| Compound | Symmetry | Theory | Result | lab value |
|---|---|---|---|---|
| Ti2S | P63/mmc | r²SCAN | a-axis lattice constant 3.204 Å; length of lattice vector c 10.84 Å; ρ 4.405 g/cm3; mean nearest-neighbour distance 2.467 Å | Ti2S (Pnnm): density = 4.8 g/cm³ |
| TiP-type ZrAs | - | r²SCAN | a-axis lattice constant 3.831 Å; length of lattice vector c 12.89 Å; ρ 6.734 g/cm3; mean nearest-neighbour distance 2.707 Å; shortest center-to-vertex distance in the Zr coordination polyhedron 2.675 Å; distance from Zr to its farthest first-shell neighbor 2.801 Å | a = 3.805 Å (powder X-ray diffraction) |